Computed values

compound	space group	method	calculated band gap [eV]	observed
Au15K2Pb2	R-3m	r2SCAN	0.0	-
BrHSTl2	P21/m	HSE06	2.3	-
LuYCl3	C2/m	HSEsol	1.3	-
tetragonal SrTiO3	I4/mcm	DD-r²SCANH with spin-orbit coupling	3.8	band gap = 3.26 eV (perovskite, single crystal, 3 K, optical absorption)
HfI6Zr	Pmn21	r²SCAN+rVV10	0.2	-
CsNaIn2Te4	I422	HSE06	1.7	-
AlCsTe2	I-42d	HSEsol	3.0	-
K2LiRhCl6	C2/m	r²SCAN+rVV10	1.9	-
Al3Co	P42/mnm	PBE	0.0	-
LaOSbSe2	Pmn21	GW (G0W0 from r²SCAN)	0.5	LaOSbSe2 (P4/nmm): band gap = 1.0 eV (powder, diffuse reflectance)
Ag2CuF4	P21/c	PBE	1.0	-
AlCoY	Cmcm	r2SCAN	0.0	-
cubic CdF2	-	r²SCAN0	6.5	band gap = 8.0 eV (approximate value)
F6SrTi	R-3m	HSE06	6.7	-
defect chalcopyrite In2Te4Zn	-	DD-r²SCANH with spin-orbit coupling	1.6	band gap = 1.4 eV (roughly, a direct gap, at an unstated temperature, by optical absorption)
KY2CuS4	Cmcm	PBE	1.0	-